Simulation summary

tetragonal Cs2NiO2 in I4/mmm, biaxial ε∥ = -1.6%, (001) plane by PBEsol → conduction-band effective mass 3.70 m₀
Zn4S2SeTe in P3m1 by r2SCAN → mean atomic volume 23 Å^3/atom
BiInSe3, isolated sheet by PBE (remark: doubtful) → E_vac − E_CBM 5.0 eV
TiCrCo2Sb2 in R3m, +1% uniaxial strain along [11-20] by PBEsol → density of electronic states g(E) within roughly 0.2 eV on either side of the Fermi level 0.561 states/eV per atom, spin polarization near the Fermi level 99.94 %, maximum local spin moment 2.442 μ_B, strain energy per atom 0.848 meV atom⁻¹, σ_uniaxial (tensile > 0) 1.732 GPa
orthorhombic AlB3N4 in Imm2, under an applied pressure of 1.5 GPa by PBE+D4 (remark: doubtful) → mh* (harmonic average over directions) 1.132 m₀
LaCuTa2O7 in I-4m2 by SevenNet-l3i5 (machine-learned potential) → lowest zone-center optical phonon frequency (negative if imaginary) 43.01 cm⁻¹
cubic Hf3VC4 in Pm-3m by SevenNet-0 (machine-learned potential) → VRH shear modulus G 146.8 GPa, modulus of elasticity (Hill average) 370.9 GPa, second-order elastic constant C11 552.0 GPa, second-order elastic constant C12 115.2 GPa, second-order elastic constant C44 112.0 GPa, Hill-averaged Poisson ratio 0.263
tetragonal FePd2PtNi4 in P4mm, +2.25% strain applied along the [001] axis by PBE → average strain perpendicular to the loading direction -0.841 %
L12 FePd3 in Pm-3m by optB88-vdW → mean atomic volume 15 Å^3/atom
SnGe in Fm-3m by r2SCAN+rVV10 → theoretical bandgap energy 0.0 eV
NbTa5IrPt in Pmm2, +2% biaxial strain in the (100) plane, other dimensions held by r2SCAN → mean nearest-neighbor separation 2.674 angstrom, minimum distance from Ta to its nearest neighbors 2.577 angstrom, longest Ta–neighbour distance in the first coordination sphere 3.216 angstrom
rhombohedral MgRuPBi in R3m by PBE → E_f -0.1 eV/atom
hexagonal CoAgRu2 in P6/mmm by PBE → density of electronic states g(E) within roughly 0.4 eV on either side of the Fermi level 1.418 states/eV per atom, spin polarization near the Fermi level -17.01 %, maximum local spin moment 2.173 μ_B
hexagonal WV2ReS8 in P-6m2 by vdW-DF-C09 → magnetic moment per atom 0.0 μB per atom
rhombohedral InAlO3 in R32 by PW91 → theoretical minimum vertical band gap 2.942 eV
SbNiSe3 in C2/m, at 4.5 GPa by rVV10 → unit-cell parameter a 6.693 angstrom, unit-cell parameter b 11.28 angstrom, cell length c 6.205 angstrom, mass density 6.364 g/cm^3, mean nearest-neighbor separation 2.490 angstrom, average distance from the Se site to its first coordination shell 2.512 angstrom
trigonal VSnS4 in P3m1, biaxial ε∥ = -0.75%, (0001) plane by HSE06 → magnetic moment per atom 0.2 μB per atom
calcite-type AlBO3 by PBE → mean atomic volume 8 Å^3/atom; vs experimental value: volume 7.91 Å³/atom (diffraction)
triclinic SnGeS3Se in P1, +3% biaxial (001) strain at constant perpendicular cell length by rSCAN → theoretical minimum vertical band gap 2.381 eV
hexagonal Cu2SSe in P-6m2, under an applied pressure of 4 GPa by PBE+D2 → density of electronic states g(E) within roughly 0.2 eV on either side of the Fermi level 0.647 states/eV per atom, Fermi velocity averaged over the Fermi surface 4.817 10⁵ m/s
MoWNi in P3m1 by PET-OMat-S (machine-learned potential) (remark: without LO-TO splitting) → maximum zone-center phonon frequency (no LO-TO splitting) 221 cm⁻¹
HfSn3Se8 in Cmmm by MACE-MPA-0 (machine-learned potential) → E_f -0.4 eV/atom
P-AuBr by PBE+D3(BJ) (remark: doubtful) → mean nearest-neighbor separation 2.485 angstrom, mean distance d_avg of the 2 nearest atoms from the Br site 2.485 angstrom
trigonal HfSi5C4Ge2 in P3m1 by r2SCAN → density of electronic states g(E) within roughly 0.4 eV on either side of the Fermi level 0.224 states/eV per atom
B2 PdIn by PBE → mean atomic volume 18 Å^3/atom
B1 SrSe, +1.2% strain applied along the [001] axis by revPBE (remark: doubtful) → conduction-band effective mass 0.39 m₀
orthorhombic ZrO2 in Pca21, -2.4% strain applied along the [100] axis by r2SCAN → longest Zr–neighbour distance in the first coordination sphere 2.257 angstrom, average strain perpendicular to the loading direction 0.618 %
trigonal Si3C2Sn in P3m1, biaxial ε∥ = -2.4%, (0001) plane by r2SCAN → density of electronic states g(E) within roughly 0.2 eV on either side of the Fermi level 0.104 states/eV per atom, strain energy per atom 13.18 meV atom⁻¹, average in-plane normal stress (+ tensile, − compressive) -5.566 GPa
HfTiSe4, isolated sheet, +2.25% equibiaxial in-plane strain by PW91 → IP 5.6 eV
hexagonal Cu2InAlO4 in P-6m2, uniaxial strain ∥ [0001]: +2%, transverse dimensions constant by PBEsol → theoretical minimum vertical band gap 0.815 eV
GaAl3O6 in R-3, R-3 order with 12% unlike pairs by LDA (remark: doubtful: it includes the strain energy of another functional's geometry) → energy relative to the ordered R3 structure 5.068 meV atom⁻¹
WV7N8 in P-3m1 by RPBE → density of electronic states g(E) within roughly 0.4 eV on either side of the Fermi level 0.417 states/eV per atom